Calculated properties

Ni16V6Ge7 in Fm-3m, #225 | PBE | cell volume per atom: 12.4 Å³/atom
ordered PbS0.2Se0.8 in Immm, #71 | r2SCAN | cell volume per atom: 28.9 Å³/atom
Al8Mn4Zr in I4/mmm, #139 | r2SCAN | near-Fermi-level density of states (DOS, window half-width ≈ 0.4 eV): 0.566 states/eV per atom
delta-MoN in P63mc, -3% uniaxial strain along [0001] | r2SCAN (remark: doubtful: the average over energy may be far from the value at the Fermi level itself, and can even change the other way) | near-Fermi-level density of states (DOS, window half-width ≈ 0.4 eV): 0.349 states/eV per atom
Bi2S3 in R-3m | PBE+D3(BJ) (remark: without LO-TO splitting) | top zone-centre optical mode: 264 cm⁻¹
ordered Sn0.375Si0.125Ge0.5 in P-43m, #215 | PBEsol | formation energy per atom: 0.06 eV/atom
β-bismuth monoiodide in C2/m, #12, +1.2% biaxial strain in the (100) plane | r2SCAN+D3(BJ) | average electron effective mass: 0.20 m₀ [observed: BiI (C2/m): electron mass 0.15 m_e (2.6e+18 carriers per cm³, in the basal plane, Shubnikov-de Haas cyclotron mass)]
Ru2PbBaO6 in I-42m, #121 | PBEsol | lattice parameter along the a axis: 5.585 Å | c: 7.935 Å | density: 8.625 g/cc | ⟨dNN⟩: 2.115 Å
ordered In0.5Al0.5N in P3m1, #156, +1% uniaxial strain along [0001] | SevenNet-l3i5 (machine-learned potential) | cell volume per atom: 13.4 Å³/atom
rhombohedral Sb in R-3m | PBE | lowest Γ-point phonon frequency excluding acoustic modes (imaginary reported as negative): 111.5 cm⁻¹
Sn6Cu5Au in C2/m, #12 | PBE | cell volume per atom: 20.1 Å³/atom
Hf2In2O7 in C2/m, #12 | PBEsol | lowest Γ-point phonon frequency excluding acoustic modes (imaginary reported as negative): 27.92 cm⁻¹
Hf3ZrO8 in P-42m, +1% biaxial strain in the (001) plane | PBE | cell volume per atom: 11.3 Å³/atom
ordered Sn0.25Si0.75O2 in C2, #5, -1.2% biaxial strain in the (001) plane | PBEsol | cell volume per atom: 15.3 Å³/atom
TiWZn6 in P4/mmm | PW91 | calculated band gap: 0.00 eV
Si2GeSb4 in P2_1/m, #11 | r2SCAN | formation energy per atom: 0.38 eV/atom
Cs3SbAsBr9 in P3m1, #156 | PBE | formation energy per atom: -1.25 eV/atom
InAuAgPd3 in P3m1, #156, on the lattice of Pd3AgCuIn | LDA (VWN) | near-Fermi-level density of states (DOS, window half-width ≈ 0.2 eV): 0.349 states/eV per atom
manganese telluride in P6_3/mmc, #194, +1% biaxial strain in the (11-20) plane | PBE+rVV10L (remark: doubtful) | near-Fermi-level density of states (DOS, window half-width ≈ 0.2 eV): 0.327 states/eV per atom
BiTiO3 in R3m | LDA | near-Fermi-level density of states (DOS, window half-width ≈ 0.2 eV): 0.636 states/eV per atom
CsCl-type FeTi, +2.4% biaxial strain in the (001) plane | EAM (force field) | E(ε) − E(0): 6.508 meV atom⁻¹ | average in-plane stress (tensile positive): 3.157 GPa
ordered W0.5Mo0.5N in Imm2, #44, -1.2% uniaxial strain along [010] | PBE | maximum distance from N to its first-shell neighbors: 2.239 Å | average transverse strain: 0.367 %
FeTiLa2S6 in Fm-3m, #225 | SevenNet-l3i5 (machine-learned potential) | cell volume per atom: 19.7 Å³/atom
SiO2 in Fd-3m, +2.4% uniaxial strain along [111], other dimensions held | LDA | lowest Γ-point phonon frequency excluding acoustic modes (imaginary reported as negative): 13.72 cm⁻¹
wurtzite gallium phosphide | RPBE | hole effective mass (harmonic mean over directions): 0.245 m₀ [observed: GaP (F-43m): hole mass 0.5 m_e (298 K)]
ordered Hf0.5Zr0.5TaO4 in Pmmm, #47 | MACE-MPA-0 (machine-learned potential) | incompressibility: 220 GPa
HgMnSSe in P3m1, #156 | MACE-MPA-0 (machine-learned potential) | lowest Γ-point phonon frequency excluding acoustic modes (imaginary reported as negative): 29.17 cm⁻¹
Cd5PbS2Se4 in Cm, #8 | r2SCAN+rVV10 | calculated band gap: 1.08 eV
ordered Ba0.5Ca0.5HfO3 in Fm-3m, #225 | PBE | density: 7.305 g/cc | ⟨dNN⟩: 2.249 Å | lattice parameter along the a axis: 8.307 Å | avg. NN distance at the Hf site (6 neighbors): 2.077 Å
Ba3Al2Pb2 in Immm | MS2 | near-Fermi-level density of states (DOS, window half-width ≈ 0.2 eV): 0.360 states/eV per atom
BaSrTi2O6 in P4/mmm, +1% uniaxial strain along [001], other dimensions held | rigid-ion Morse (force field) | E(ε) − E(0): 0.880 meV atom⁻¹ | uniaxial stress (tension positive): 2.245 GPa
demicheleite-(Cl) (bismuth sulfochloride) | PBE0@PBE | calculated band gap: 3.12 eV [observed: band gap 1.89 eV (experimental value quoted from Springer Materials)]